DFT results

Compound, Symmetry, System, Theory, Remark, Result, lab value
Al2 Ga1 N3, Cm, "neutral N vacancy (site 1 of 6), supercell of 36 atoms", DFT-PBEsol, -, computed largest energy gap near the Fermi level 2.457 eV; computed E_gap (HOMO-LUMO) 0.000 eV, "Al2 Ga1 N3 (alloy, P63mc): band gap = 4.87 eV (film, optical transmittance and reflectance)"
Mo1 Nb1 Te4, P-6m2, "neutral Nb vacancy, supercell of 24 atoms", rev-vdW-DF2, -, density of states within about 0.4 eV of the Fermi energy 0.352 states/eV per atom, -
C1 S1 Si1 Zn1, R3m, "2D sheet, 2-layer", vdW-DF-C09, -, density of states within about 0.2 eV of the Fermi energy 0.218 states/eV per atom, -
Hg1 S4 Se2 Zn5, Cm, -, DFT-PBE, -, formation energy per atom -0.66 eV atom⁻¹, -
ScNbB2, Pmn21, "neutral Nb vacancy, 32-atom cell, from the pure elements", DFT (LDA), doubtful: it includes the strain energy of another functional's geometry, formation energy 4.96 eV, -
GeBrI, P3m1, "sheet, 3 layers", HSE06@PBE, -, computed minimum vertical band gap 2.559 eV, -
zinc silicon nitride (11-20), R3m, film thickness 4.6 Å, DFT-PBE, -, ⟨d_NN⟩ 1.753 Å; film thickness measured between the outermost atomic centers 3.657 Å; shortest interatomic contact 1.644 Å, -
sinoite (disilicon dinitride oxide), -, "(010)-oriented surface, film thickness 11.0 Å", PBE0@PBE, -, electron affinity χ 2.56 eV, -
C1 Si3 (11-20), R3m, film thickness 6.7 Å, DFT-PBE, -, E_vac − E_F 4.67 eV, -
hexagonal trisodium bismuthide (0001), P6_3/mmc, film thickness 14.4 Å, DFT (LDA), -, valence band maximum below the vacuum level 2.59 eV, -
As1 Nb1 P1 Ta1, Imm2, -, DFT-PBEsol, -, a 3.345 Å; lattice parameter b 3.405 Å; cell length c 11.44 Å, -
Al4 As2 P1 Sb1, P-42m, -, PET-OMat-S+D3(BJ) (machine-learned potential), -, volume 23.6 Å³ per atom, -
ordered Si0.5Ge0.5, P3m1, "neutral Si vacancy, supercell of 36 atoms", DFT-r2SCAN, "doubtful: the moment doesn't fit the electron count, so bands are partly filled on this k-mesh", total magnetization of the cell 0.500 Bohr magnetons; largest local magnetic moment (spin contribution) 0.136 Bohr magnetons, -
Ni5 Pd1, C2/m, -, DFT-PBE, -, a 13.14 Å; lattice parameter b 2.580 Å; cell length c 4.396 Å; theoretical density 9.428 g cm⁻³; ⟨d_NN⟩ 2.486 Å; angle between the a and c axes of the conventional cell 109.1 deg, -
silver gallate (110), I-42d, film thickness 7.2 Å, DFT-PBEsol, -, specific surface energy 1.00 J m-2, -
tetragonal FeTe, P4/nmm, "sheet, 3 layers", DFT-PBE, -, density of states within about 0.2 eV of the Fermi energy 0.649 states/eV per atom; spin polarization near the Fermi level 10.80 %; largest local magnetic moment (spin contribution) 1.979 Bohr magnetons, -